Calculated properties

α-Mg3Bi2 in P-3m1 / LDA / elastic constant C44 16.09 GPa / νH 0.335 / longitudinal wave velocity of the polycrystalline aggregate 3.280 km/s / transverse elastic wave velocity in the polycrystal 1.634 km/s / Debye temperature ΘD from the average sound velocity 181.6 K; vs measured: longitudinal speed of sound = 3.12 km/s (polycrystal, resonant ultrasound spectroscopy), transverse speed of sound = 1.52 km/s, Debye temperature = 175 K (single crystal, calorimetric, T^3 term of low-temperature heat capacity)
rhombohedral antimony in R-3m, no. 166, at 1 GPa / PBEsol / Drude ħω_p (c-axis component) 1.952 eV / (ρλ)_c 100.9 10⁻¹⁶ Ω m²
rutile iridium oxide / PBE / mean density of states in a window of roughly ±0.2 eV centred on EF 0.495 states/eV per atom
In3P2N in I-4m2, no. 119 / PBEsol / modulus of rigidity (Hill average) 34.30 GPa / Young's modulus E in the Hill approximation 90.28 GPa / elastic constant C11 139.6 GPa / elastic constant C12 44.14 GPa / elastic constant C13 66.57 GPa / elastic constant C33 103.9 GPa